First-principles data

According to PET-OMAD-S (machine-learned potential), rhombohedral Sr₂AuP in R3m has a lowest optical phonon at the zone centre (negative if imaginary) of 62.49 cm⁻¹. According to DFT (PBEsol), tetragonal SrPtTe in I4₁md has a bulk modulus of 73 GPa. At the r2SCAN meta-GGA level, orthorhombic Zn₂AlNO₂ in Cmc2₁ shows a volume of 11 Å³/atom. According to PET-MAD-S 1.6 (machine-learned potential), cubic InCdF₃ in Pm3̄m (remark: without LO-TO splitting) has a top optical phonon of 433 cm-1. At the r2SCAN meta-GGA level, rock-salt LaN shows a density of 6.823 g/cm³, a mean distance to the nearest neighbour of 2.650 Å, a lattice constant a of 5.300 Å and a shortest distance from La to another atom of 2.650 Å. As measured, it has a density of 6.9 g/cm³ (cubic, theoretical) and a = 5.295 Å (NaCl type). At the HSE06 hybrid DFT level, trigonal La₃As₂Sb in P3̄m1 shows a theoretical band gap of 0.0 eV. According to DFT-LDA, orthorhombic La₂PdIrIn₄ in Amm2 has a density of states within about 0.4 eV of the Fermi level of 0.600 states/eV per atom. At the QSGW level, tetragonal CaCu₂SiS₄ in I4̄2m shows a theoretical smallest direct gap of 3.757 eV. According to vdW-DF-C09, orthorhombic HfRh₂Zn in Immm has a theoretical band gap of 0.0 eV. According to DFT-LDA, trigonal CuGaSTe in P3̄m1 has a density of states within about 0.2 eV of the Fermi level of 0.604 states/eV per atom. According to HSEsol, cubic ZrZn₇ in Fm3̄m (remark: without LO-TO splitting) has a top optical phonon of 241 cm-1. According to HSEsol, tetragonal ordered PbS₀.₂₅Se₀.₇₅ in P4/mmm has a theoretical smallest direct gap of 0.657 eV. According to PET-OMAD-S (machine-learned potential), rhombohedral Na₂LiWO₃F₃ in R3 (remark: doubtful: the cell and its end members may not have kept one structure) has an energy of mixing from Na3WO3F3 and Li3WO3F3 in the R3 structure of 8.345 meV/atom. At the rVV10 level, tetragonal VPO₅ in P4/nmm shows a volume of 12 Å³/atom. Measurements on VPO5 (Pnma) find a volume of 11.87 Å³/atom (diffraction). At the DFT-LDA level, rock-salt PbSe in Fm3̄m (applied [110]–[001] shear of +2.25%) shows an energy relative to the unstrained cell of 0.553 meV/atom and a shear stress of 0.332 GPa. According to HISS, beta-PbO has a theoretical band gap of 3.3 eV. Experimentally, it has a band gap of 2.7 eV (β-PbO massicot, orthorhombic).